NiPdGeSi [No. 25], at a pressure of 1.5 GPa | DFT (PBE) | lattice parameter a: 3.333 Å | b lattice parameter: 3.341 Å | length of lattice vector c: 4.975 Å | ρ_calc: 7.967 g/cc | mean nearest-neighbour distance: 2.384 Å | shortest Pd–X distance (X in the first shell): 2.394 Å
InPdYO4 [No. 107] | DFT (PBE) | lattice parameter a: 3.933 Å | length of lattice vector c: 11.66 Å | ρ_calc: 6.889 g/cc | mean nearest-neighbour distance: 2.139 Å
NiCoF4 [No. 14], -0.75% [010] uniaxial strain | DFT (PBEsol) | lattice parameter a: 5.589 Å | b lattice parameter: 4.607 Å | length of lattice vector c: 5.597 Å | ρ_calc: 4.842 g/cc | mean nearest-neighbour distance: 1.984 Å | shortest Ni–X distance (X in the first shell): 1.990 Å
Ag6AsPS6 [No. 146], +2.4% [0001] uniaxial strain | r2SCAN meta-GGA | lattice parameter a: 10.51 Å | length of lattice vector c: 9.469 Å | ρ_calc: 5.201 g/cc | mean nearest-neighbour distance: 2.307 Å | shortest As–X distance (X in the first shell): 2.281 Å | longest As–X distance (X = first-shell neighbor): 2.281 Å
ordered ZnS0.5Se0.5 [No. 160], +2.4% [0001] uniaxial strain | DFT (PBEsol) | lattice parameter a: 3.865 Å | length of lattice vector c: 19.52 Å | ρ_calc: 4.770 g/cc | mean nearest-neighbour distance: 2.364 Å | shortest S–X distance (X in the first shell): 2.340 Å | longest S–X distance (X = first-shell neighbor): 2.358 Å
CoCuGaSb [Pmc21], -1% biaxial strain in the (001) plane | DFT (PBEsol) | lattice parameter a: 3.601 Å | b lattice parameter: 5.805 Å | length of lattice vector c: 5.759 Å | ρ_calc: 8.661 g/cc | mean nearest-neighbour distance: 2.437 Å | shortest Ga–X distance (X in the first shell): 2.359 Å
Pd3Rh3SbBi5 [Cm], -1.2% uniaxial strain along [010] | DFT (PBE) | lattice parameter a: 13.62 Å | b lattice parameter: 4.196 Å | length of lattice vector c: 9.291 Å | ρ_calc: 11.26 g/cc | mean nearest-neighbour distance: 2.771 Å | shortest Rh–X distance (X in the first shell): 2.720 Å
ZnAl [R-3m], +3% biaxial strain in the (0001) plane | DFT (PBE) | lattice parameter a: 2.958 Å | length of lattice vector c: 12.95 Å | ρ_calc: 4.687 g/cc | mean nearest-neighbour distance: 2.753 Å | shortest Zn–X distance (X in the first shell): 2.753 Å | longest Zn–X distance (X = first-shell neighbor): 2.958 Å
Sn2PbBaO6 [No. 123] | r2SCAN meta-GGA | lattice parameter a: 4.109 Å | length of lattice vector c: 8.211 Å | ρ_calc: 8.119 g/cc | mean nearest-neighbour distance: 2.218 Å
ZnTe [No. 186] | DFT (PBEsol) | lattice parameter a: 4.279 Å | length of lattice vector c: 21.02 Å | ρ_calc: 5.768 g/cc | mean nearest-neighbour distance: 2.621 Å; vs experimental value: ZnTe (F-43m): density 5.636 g/cm³ (300 K)
ordered Sn0.5Ge0.5 [No. 51] | r2SCAN meta-GGA | lattice parameter a: 4.312 Å | b lattice parameter: 4.337 Å | length of lattice vector c: 6.171 Å | ρ_calc: 5.507 g/cc | mean nearest-neighbour distance: 2.599 Å
TiSi2O6 [C2] | DFT (PBE) | lattice parameter a: 9.478 Å | b lattice parameter: 5.058 Å | length of lattice vector c: 5.774 Å | ρ_calc: 2.401 g/cc | mean nearest-neighbour distance: 1.653 Å | ∠(a, c) of the conventional cell: 91.15 deg
ordered Sb2Se1.5Te1.5 [No. 12], at a pressure of 1.5 GPa | PBE+D3(BJ) | lattice parameter a: 19.54 Å | b lattice parameter: 4.121 Å | length of lattice vector c: 7.068 Å | ρ_calc: 6.497 g/cc | mean nearest-neighbour distance: 2.868 Å | shortest Te–X distance (X in the first shell): 2.952 Å
CuCs3F5 [No. 127] | r2SCAN meta-GGA | lattice parameter a: 7.806 Å | length of lattice vector c: 6.617 Å | ρ_calc: 4.590 g/cc | mean nearest-neighbour distance: 2.368 Å | shortest Cs–X distance (X in the first shell): 2.875 Å | longest Cs–X distance (X = first-shell neighbor): 3.363 Å
BiNaCl4, nanosheet | DFT (PBEsol) | lattice parameter a: 4.048 Å | b lattice parameter: 7.176 Å | mean nearest-neighbour distance: 2.711 Å | thickness between the outermost atoms: 3.081 Å | shortest Cl–X distance (X in the first shell): 2.663 Å | longest Cl–X distance (X = first-shell neighbor): 2.959 Å
CuGaCr2Se6 [R3], +1% uniaxial strain along [0001] | DFT (PBEsol) | lattice parameter a: 6.344 Å | length of lattice vector c: 16.71 Å | ρ_calc: 6.084 g/cc | mean nearest-neighbour distance: 2.408 Å | shortest Cr–X distance (X in the first shell): 2.425 Å | longest Cr–X distance (X = first-shell neighbor): 2.516 Å
MgSiAs2O8 [No. 38], +2% [010] uniaxial strain | r2SCAN meta-GGA | lattice parameter a: 5.783 Å | b lattice parameter: 6.523 Å | length of lattice vector c: 7.185 Å | ρ_calc: 4.047 g/cc | mean nearest-neighbour distance: 1.717 Å | shortest Si–X distance (X in the first shell): 1.784 Å
zinc-blende InP [No. 216] | DFT (PBE) | lattice parameter a: 5.961 Å | ρ_calc: 4.571 g/cc | mean nearest-neighbour distance: 2.581 Å; vs experimental value: a = 5.869 Å (zincblende, table headed low temperature), density 4.81 g/cm³
ZnWO4 [P2/c] | DFT (PBE) | lattice parameter a: 4.738 Å | b lattice parameter: 5.819 Å | length of lattice vector c: 4.979 Å | ρ_calc: 7.579 g/cc | mean nearest-neighbour distance: 1.893 Å | ∠(a, c) of the conventional cell: 90.88 deg; vs experimental value: a = 4.699, b = 5.729, c = 4.937 Å (single crystal, 293 K, single-crystal X-ray diffraction, on the paper's own axes), density 7.872 g/cm³ (sanmartinite, X-ray density)
GaNa2BC2 [No. 187] | DFT (PBEsol) (remark: doubtful) | lattice parameter a: 3.166 Å | mean nearest-neighbour distance: 2.124 Å
hcp Hf | DFT (PBE) | lattice parameter a: 3.201 Å | length of lattice vector c: 5.054 Å | ρ_calc: 13.22 g/cc | mean nearest-neighbour distance: 3.131 Å; vs experimental value: a = 3.195, c = 5.051 Å (α, hcp), density 13.3 g/cm³ (hcp, 298 K)
ordered Ga0.5Al0.5Sb0.25As0.75 [No. 38], +1.5% [010] uniaxial strain | DFT (PBEsol) | lattice parameter a: 4.090 Å | b lattice parameter: 8.314 Å | length of lattice vector c: 11.49 Å | ρ_calc: 4.591 g/cc | mean nearest-neighbour distance: 2.487 Å | shortest Sb–X distance (X in the first shell): 2.587 Å
AlSc2N3 [No. 71], -3% biaxial strain parallel to (001) | r2SCAN meta-GGA | lattice parameter a: 2.979 Å | b lattice parameter: 4.312 Å | length of lattice vector c: 9.341 Å | ρ_calc: 4.398 g/cc | mean nearest-neighbour distance: 2.109 Å | shortest N–X distance (X in the first shell): 2.072 Å
CdCl2 [R-3m] | PBE+D3(BJ) | lattice parameter a: 3.858 Å | length of lattice vector c: 17.46 Å | ρ_calc: 4.057 g/cc | mean nearest-neighbour distance: 2.655 Å; vs experimental value: a = 3.854 Å (CdCl2 type), density 4.05 g/cm³ (given as relative density)